DFT results

Li2CdVF7 [No. 74] by DFT (r2SCAN) -> net magnetic moment μ 0.2 μ_B/atom
face-centered cubic cobalt metal by DFT (r2SCAN) -> net magnetic moment μ 1.9 μ_B/atom; vs experimental value: saturation moment per atom = 1.7 μB (close-packed cubic)
MnNiF4 [No. 65] by DFT (PBEsol) -> net magnetic moment μ 0.5 μ_B/atom
CeZn5 [No. 191] by DFT (PBE) -> net magnetic moment μ 0.2 μ_B/atom
RuCo5Cu [No. 187], shear strain of +2.4% between the [0001] and [1-100] directions by DFT (PBE) -> net magnetic moment μ 1.0 μ_B/atom
CdFe4P4S [I4/mmm] by DFT (PBE) -> net magnetic moment μ 0.3 μ_B/atom
Ni4Ta2O9 [No. 165] by DFT (r2SCAN) -> net magnetic moment μ 0.0 μ_B/atom
L12 Fe3Pd [No. 221], pressurized to 3 GPa by AM05 -> net magnetic moment μ 2.1 μ_B/atom
CaMnSe2 [No. 141] by DFT (r2SCAN) -> net magnetic moment μ 0.0 μ_B/atom
ScBi2FeO6 [R3], +2% biaxial strain in the (0001) plane by DFT (PBE) -> net magnetic moment μ 0.5 μ_B/atom
PrBiS2Cl2 [No. 99] by PBEsol+D3 -> net magnetic moment μ 0.3 μ_B/atom
La3Ru4Fe4B6 [No. 42], shear strain of +4.5% between the [010] and [100] directions by DFT (PBEsol) -> net magnetic moment μ 0.2 μ_B/atom
Mn2Ir3Ni3 [No. 99] by DFT (PBE) -> net magnetic moment μ 0.8 μ_B/atom
NiFe [R-3m], +1.5% biaxial strain in the (0001) plane, other dimensions held by DFT (PBEsol) -> net magnetic moment μ 1.6 μ_B/atom; vs experimental value: unstrained NiFe (alloy, Fm-3m): saturation moment per atom = 1.64 μB (magnetic induction)
MnFeP2S6, sheet by DFT (PBE) -> net magnetic moment μ 0.5 μ_B/atom
Co3Te4 [No. 227], (001) plane strained biaxially by +3% by DFT (r2SCAN) -> net magnetic moment μ 0.2 μ_B/atom
TiV3O8 [No. 10], (001) plane strained biaxially by +1% by DFT (r2SCAN) -> net magnetic moment μ 0.2 μ_B/atom
FeAlNP [P3m1] by hybrid DFT (HSE06) (remark: not the ground state) -> net magnetic moment μ 1.2 μ_B/atom
RuNiPt2 [P4/mmm], on the lattice of RuNiCu2 by DFT (PBEsol) -> net magnetic moment μ 0.0 μ_B/atom
CoCu [R-3m], +1.5% uniaxial strain along [11-20] by MS2 -> net magnetic moment μ 0.9 μ_B/atom
SbNi2AlO6 [R3] by DFT (LDA) -> net magnetic moment μ 0.0 μ_B/atom
VRuSi [No. 189] by vdW-DF-C09 -> net magnetic moment μ 0.2 μ_B/atom
TaVO4 [No. 14] by DFT (PBEsol) -> net magnetic moment μ 0.3 μ_B/atom
RhCo [No. 221] by DFT (r2SCAN) -> net magnetic moment μ 1.6 μ_B/atom